Computed values

With HSE06 hybrid DFT, we obtain for La2Mo3O12 (lanthanum(III) molybdate) (P-42_1m, #113) a calculated bandgap of 5.21 eV. Experimentally, La2Mo3O12 (crystalline La2Mo3O12 with isolated MoO4 tetrahedra, C2/c) has a band gap of 3.6 eV (powder, diffuse reflectance).
With r2SCAN meta-GGA, we obtain for Hf3Zr3VBi2 intermetallic (P-62m, #189) a net magnetization of 0.00 μ_B/atom.
With r2SCAN meta-GGA, we obtain for Y2Sc5Zr intermetallic (Pbam, #55) an unscreened plasma frequency of 1.87 eV, a √⟨v_F²⟩ of 1.74 ×10⁵ m/s, a product of resistivity and mean free path of 26.5 ×10⁻¹⁶ Ω m², a smallest principal plasma frequency of 1.54 eV, a max. plasma freq. of 2.25 eV and a resistivity × MFP along the best axis of 18.5 ×10⁻¹⁶ Ω m².
Calculations on TaSr3As3O (Pnma, #62) with r2SCAN+rVV10 yield a shear modulus of 23.8 GPa, a Young's modulus of 61.5 GPa, a ν of 0.29, a calculated density of 5.15 g cm⁻³, a bulk modulus B of 49.0 GPa and a universal anisotropy index A^U of 0.84.
Calculations on K2Sb2Te3S (P1) with r2SCAN+rVV10 yield an energy above the hull (EAH) of 35 meV atom⁻¹, an E_coh per atom of 2.89 eV per atom, a calculated density of 4.31 g cm⁻³ and a formation energy with SOC of -0.635 eV per atom.
With r2SCAN meta-GGA, we obtain for CdMnGa4S8 (P-4) an ab-plane effective electron mass of 0.47 m_e and a m_e*[001] of 0.52 m_e.
Calculations on FeTi3S6 (iron titanium sulfide) (P-31c, #163) with r2SCAN meta-GGA yield an elastic stiffness C11 of 125 GPa, an elastic stiffness C12 of 41.7 GPa, an elastic stiffness C13 of 42.8 GPa, an elastic stiffness C33 of 146 GPa, an elastic stiffness C44 of 45.7 GPa and an elastic stiffness C15 of 11.4 GPa.
Calculations on K2ZnGeTe4 (I-42m) with r2SCAN+rVV10 shifted to the HSE06 gap yield a calculated energy difference ΔE (absorption onset minus band gap) of 0.86 eV, an absorption threshold for vertical transitions at α = 10 μm⁻¹ of 2.26 eV, an absorption coefficient at 589 nm from direct transitions of 4.4 per μm and an ideal PCE at 0.5 μm absorber thickness (direct transitions only) of 12.5 %.
With HSE06 hybrid DFT, we obtain for SmCoAsO (P4/nmm) (remark: 4f levels left out) a calculated bandgap of 0.00 eV.
With r2SCAN meta-GGA, we obtain for Hf2PdPt9 intermetallic (P4/mmm, #123) a DOS at E_F with SOC of 0.73 per eV per atom.
With r2SCAN shifted to the HSE06 gap, we obtain for BiAlO3 (bismuth aluminum oxide) (R-3c, #167) a long-wavelength index of refraction of 2.44, an optical permittivity ε_opt of 5.96, a 589 nm refractive index of 2.55, a static electronic birefringence of 0.025, a Δn(589 nm) of 0.045 and an Abbe number of 17.
With r2SCAN meta-GGA, we obtain for EuAgW2O8 (C2/m) an opposite-spin valence band edge below the VBM of 0.04 eV and an onset of opposite-spin states above the bottom of the conduction band of 3.00 eV.